First-principles data

Crystal	Space group	System	Theory	Remark	Result	observed
4H-SnS2	P63mc, hexagonal	-	DD-r2SCANH	-	theoretical min. direct gap 2.805 eV; median optical transition energy E_med 6.886 eV	SnS2 (P-3m1): smallest direct gap = 2.88 eV (optical measurement)
Ni7Ge2Si2	P3m1, trigonal	-	DFT-LDA	doubtful: it includes the strain energy of another functional's geometry	E_f -0.41 eV per atom	-
SnHg3S4	P-43m, cubic	under biaxial strain of -1% in the (001) plane	PET-OMAD-S+D3(BJ) (machine-learned potential)	-	volume per atom 26.3 Å3/atom	-
VFe5S8	Pm, monoclinic	(001)-plane biaxial strain: -2.4%, cell clamped out of plane	DFT (PBEsol)	-	density of electronic states g(E) within roughly 0.4 eV on either side of the Fermi level 0.700 states/eV per atom; E_strained − E_unstrained 13.05 meV/atom; mean in-plane stress σ∥ (positive = tensile) -6.149 GPa	-
Mg2NbN3	C2/c, monoclinic	using the Mg2SbN3 cell parameters	AM05	-	theoretical min. direct gap 1.881 eV	-
MnNi5Al4	P4/mmm, tetragonal	-	r2SCAN meta-GGA	doubtful: it includes the strain energy of another functional's geometry	E_f -0.58 eV per atom	-
D019 Fe3Ga	-	under biaxial strain of -3% in the (0001) plane	DFT (PBEsol)	-	maximum site-projected spin moment 1.984 μB; mean in-plane stress σ∥ (positive = tensile) -12.20 GPa	unstrained Fe3Ga (Fm-3m): ordered moment = 1.5 μB (for Fe, 298 K, site A)
AgCu4PdSn2	Pmm2	-	PET-OMat-S (machine-learned potential)	-	E_f -0.08 eV per atom	-
Sr4Co5Pd3Sn2Ge6	Fmm2, orthorhombic	-	MACE-MPA-0 (machine-learned potential)	-	lowest Γ-point phonon frequency excluding acoustic modes (imaginary reported as negative) 55.83 cm⁻¹	-
Ti3In	Cmcm, orthorhombic	-	r2SCAN+rVV10	-	E_f -0.20 eV per atom	-
Mg6PbO8	Fm-3m	-	r2SCAN-L	doubtful	harmonic mean of the directional hole effective masses 1.539 mₑ	-
Zr5Tl	Cmmm, orthorhombic	under biaxial strain of +1.6% in the (010) plane	DFT (PBEsol)	-	density of electronic states g(E) within roughly 0.2 eV on either side of the Fermi level 1.165 states/eV per atom; E_strained − E_unstrained 3.596 meV/atom; mean in-plane stress σ∥ (positive = tensile) 1.562 GPa	-
Cd2OSe	P4/nmm, tetragonal	-	BEEF-vdW	-	density of electronic states g(E) within roughly 0.2 eV on either side of the Fermi level 0.233 states/eV per atom	-
μ-Ta7Fe6	-	-	DFT (PBEsol)	-	theoretical band gap Eg 0.00 eV	-
Ga3AlN4	Cm, monoclinic	-	DFT-LDA	-	harmonic mean of the directional hole effective masses 0.508 mₑ	-
CoPtNi2Al4	P4mm, tetragonal	-	r2SCAN meta-GGA	-	lowest Γ-point phonon frequency excluding acoustic modes (imaginary reported as negative) 82.09 cm⁻¹	-
InC4S2F2	P-1, triclinic	-	r2SCAN+rVV10	-	density of electronic states g(E) within roughly 0.4 eV on either side of the Fermi level 0.100 states/eV per atom	-
Pb8SSe7	P-6m2, hexagonal	-	SCAN0	-	theoretical min. direct gap 2.469 eV	-
Ba3Y4O9	R3, rhombohedral	(10-10)-plane biaxial strain: +2%, cell clamped out of plane	HSE06 hybrid DFT	-	theoretical min. direct gap 4.801 eV	unstrained Ba3Y4O9 (R3): band gap = 5.59 eV (powder, diffuse reflectance)
Ti2CuAl2	R3m	+2% uniaxial strain along [0001]	EAM (force field)	-	volume per atom 16.6 Å3/atom	-
Ti4AuTl3	P4/mmm, tetragonal	-	r2SCAN+SOC	-	density of electronic states g(E) within roughly 0.2 eV on either side of the Fermi level 0.836 states/eV per atom	-
CdHg3MgSe5	C222	-	MACE-MPA-0 (machine-learned potential)	-	E_f -0.50 eV per atom	-
Ag3TaSSe3	R3m	-1% biaxial strain in the (11-20) plane	DFT (PBEsol)	-	harmonic mean of the directional hole effective masses 0.614 mₑ; E_strained − E_unstrained 0.870 meV/atom; mean in-plane stress σ∥ (positive = tensile) -0.467 GPa	-
CoPt3	Pm-3m	spins parallel	MS0	-	net magnetization 0.77 μB/atom	Co0.25Pt0.75 (Pm-3m): saturation moment per atom = 0.61 μB
Sc4BiSe3	Pmmm, orthorhombic	-1.2% uniaxial strain parallel to [010]	r2SCAN meta-GGA	-	density of electronic states g(E) within roughly 0.2 eV on either side of the Fermi level 0.557 states/eV per atom; E_strained − E_unstrained 1.787 meV/atom; stress along the uniaxial loading direction (positive for tension) -2.199 GPa	-
C2HBr5	Pnma, orthorhombic	at p = 1.5 GPa	rVV10	-	theoretical band gap Eg 2.41 eV	-
BeCdHgSe3	Cm, monoclinic	-	MACE-MPA-0 (machine-learned potential)	-	E_f -0.50 eV per atom	-
Nb4GaC2P	P-6m2, hexagonal	-	DFT-LDA	-	R(589 nm) 51.34 %; n(589 nm) 3.819; k (589 nm) 2.858; n(193 nm) 2.108; k (193 nm) 2.599	-
Co2AlPb2	P-3m1, trigonal	-	HSE06 hybrid DFT	-	volume per atom 18.5 Å3/atom	-
Li2MoS4	Fd-3m, cubic	-	PBEsol+DMFT	-	largest local d moment surviving at long times in the paramagnet 0.000 μB; maximum instantaneous local moment of a d shell 1.728 μB	-
UPt2In	I4/mmm	+3% biaxial strain in the (001) plane, other dimensions held	LDA (VWN)	-	net magnetization 0.00 μB/atom	-
Ba3SiS	Imma, orthorhombic	-	HSE06 hybrid DFT	-	volume per atom 40.3 Å3/atom	-